At2CsFr (P4/mmm), (001)-plane biaxial strain: -1.6% by SCAN0 → computed direct gap Eg,dir 4.637 eV
Ti3Si4C7 (R3m) by PET-OMat-S (machine-learned potential) → stiffness matrix element C44 33.64 GPa, isotropic Poisson ratio (VRH) 0.316
Al6CuRh (P4/mmm) by MACE-MPA-0 (machine-learned potential) → Hill shear modulus 35.26 GPa, E_VRH 96.09 GPa, stiffness matrix element C11 162.7 GPa, stiffness matrix element C12 96.72 GPa, stiffness matrix element C13 90.96 GPa, stiffness matrix element C33 167.2 GPa
RhRuScZr (F-43m) by DFT-HSE06 → computed electronic band gap 0.00 eV
MgS2TeZn2 (P3m1) by PET-OMat-S (machine-learned potential) → cell volume per atom 24.2 Å3/atom
Cu2P2Ti (P-3m1) by WC → density of states within about 0.2 eV of the Fermi energy 0.206 states/eV per atom
CaFeOS (Cmc21) by DFT-HSE06 → magnetic moment per atom 0.00 μ_B/atom
Ta4W5 (C2/m) by DFT-PBEsol → density of states within about 0.2 eV of the Fermi energy 0.558 states/eV per atom, Hill shear modulus 107.5 GPa, E_VRH 284.5 GPa, isotropic Poisson ratio (VRH) 0.324, aggregate compressional wave velocity VP 4.727 km s⁻¹, polycrystalline transverse sound velocity 2.413 km s⁻¹
niobium monoselenide (NbSe) (P63/mmc) by HISS → computed electronic band gap 0.00 eV
Cd2Zn4SeS5 (P1), +2% uniaxial strain along [001] by DFT-PBEsol → lowest zone-center optical phonon frequency (negative if imaginary) 50.56 cm⁻¹, mean electronic dielectric constant ε∞ 6.459, n_avg (long-wavelength limit, mean over directions) 2.542
ordered In0.75Al0.25As0.25Sb0.75 (P3m1) by DFT-HSE06 (remark: without LO-TO splitting) → highest phonon wavenumber at q = 0 (without LO–TO splitting) 317 cm⁻¹
ordered Rb0.5K0.5SbS2 (C2), (001)-plane biaxial strain: +1.6% by DFT-r2SCAN → cell volume per atom 32.4 Å3/atom
NbTiVSi6 (Fmm2) by DFT-PBEsol → density of states within about 0.2 eV of the Fermi energy 0.467 states/eV per atom, Hill shear modulus 110.6 GPa, E_VRH 272.6 GPa, isotropic Poisson ratio (VRH) 0.233, aggregate compressional wave velocity VP 8.082 km s⁻¹, polycrystalline transverse sound velocity 4.772 km s⁻¹
monoclinic tungstia (P21/c), +1% [010] uniaxial strain by PET-MAD-S 1.6 (machine-learned potential) → lowest zone-center optical phonon frequency (negative if imaginary) 23.61 cm⁻¹
Nb7Ir (I4/mmm) by PET-OMat-S (machine-learned potential) → cell volume per atom 17.7 Å3/atom
tetradymite-type Bi2SeTe2, +3% [1-100] uniaxial strain by GFN1-xTB (tight binding) → cell volume per atom 28.5 Å3/atom
CdCu2PbS4 (I-42m) by DFT (LDA) (remark: doubtful: it includes the strain energy of another functional's geometry) → formation energy per atom -0.39 eV atom⁻¹
AuIrO2 (P63/mmc), constrained to the AuAlO2 lattice by MACE-MPA-0 (machine-learned potential) → lowest zone-center optical phonon frequency (negative if imaginary) 26.17 cm⁻¹
Sc2MgSe4 (R3m) by DFT-r2SCAN → electron effective mass 1.10 m_0
Ru2GaP (P4/mmm) by DFT-HSE06 (remark: doubtful: it includes the strain energy of another functional's geometry) → formation energy per atom -0.55 eV atom⁻¹
ordered Sn0.5Ge0.5Se0.5Te0.5 (R3m), (0001)-plane biaxial strain: -1.5% by DFT-r2SCAN → computed electronic band gap 0.32 eV
potassium acid fluoride (KHF2) (R-3m) by DFT-PBEsol → cell volume per atom 17.0 Å3/atom [measured: KHF2 (I4/mcm): volume = 13.68 Å³/atom (diffraction)]
LiNbO8Ta2 (C2) by MACE-MPA-0 (machine-learned potential) → highest Γ-point phonon frequency of the simulation cell 873.5 cm⁻¹, energy relative to the composition-weighted average of LiTa3O8 and LiNb3O8 in their C2/c forms -0.169 meV per atom
AsGaIn5P5 (P3m1), (11-20)-plane biaxial strain: +2% by PBEsol0 → computed direct gap Eg,dir 1.230 eV